Computed values

Compound, Space group, Case, Theory, Remark, Result, lab value
ordered Li₄OBr₀.₅Cl₁.₅, "Amm2, #38", -, HSE06, -, E_f -1.88 eV/atom, -
ordered Sn₀.₁Si₀.₉, "I-4, #82", "neutral interstitial Sn, 30-atom cell, Sn-rich", HSE06, doubtful: it includes the strain energy of another functional's geometry, energy of formation 4.81 eV, -
SnPS₃, -, "Tl substitutional on Sn in a sheet, 16.7% Tl", SCAN, doubtful, net magnetic moment of the simulation cell (spin only) 0.500 μ_B; maximum local spin moment 0.058 μ_B, -
Ca2Ir2InSn3, Cm, "(010) surface, 8.7 Å film", LDA, -, average DOS within approximately ±0.2 eV of the Fermi level 0.564 states/eV per atom, -
AlPSiS, -, sheet, HSE06, doubtful, E_vac − E_VBM 6.80 eV, -
Ti₂ZrMoC₄ (titanium zirconium molybdenum carbide), "R3m, #160", "neutral Mo antisite on the Zr site, 32-atom cell", r²SCAN, -, average DOS within approximately ±0.4 eV of the Fermi level 0.298 states/eV per atom, -
Sr₄SnP (strontium tin phosphide), "P4/mmm, #123", -, WC, -, average DOS within approximately ±0.2 eV of the Fermi level 0.465 states/eV per atom, -
A15 Nb3Ga, Pm-3n, -, r²SCAN, -, average DOS within approximately ±0.4 eV of the Fermi level 1.204 states/eV per atom, -
C₃NH₅Br, "P-1, #2", -, LDA, doubtful: it relaxed to a cell whose proportions differ from the given one's by over 8%, volume 9.8 Å³ per atom, "volume = 10.66 Å³/atom (100 K, diffraction)"
Ti₅Se₄ (titanium selenide), "I4/m, #87", -, HISS, -, average DOS within approximately ±0.4 eV of the Fermi level 0.484 states/eV per atom, -
Sc2AgAuAl2, P3, -, r²SCAN+D3(BJ)-ATM, doubtful, mixing energy relative to ScAuAl and ScAgAl in the P-62c structure 1.557 meV/atom, -
Zr2TiIr2In3, Amm2, "(010) surface, 12.9 Å film", r²SCAN+SOC, -, average DOS within approximately ±0.2 eV of the Fermi level 0.570 states/eV per atom, -
Ca₂AuP (calcium gold phosphide), "Cm, #8", -, PBEsol+D3(BJ), -, theoretical bandgap energy 0.17 eV, -
CdZnSe2, Pmn21, "neutral Se vacancy (next to 3 Cd and 1 Zn), 32-atom cell, from the pure elements", r²SCAN, -, energy of formation 2.55 eV, -
Mn-Pd-Ga compound MnPd₃Ga₂, "P4/mmm, #123", -, PET-OMat-S (machine-learned potential), -, lowest zone-centre optic mode frequency (negative when imaginary) 56.82 cm^-1, -
Cs2PtSSe, Imm2, -, PBEsol, -, average ε_∞ 6.241; orientationally averaged refractive index in the long-wavelength limit 2.498, -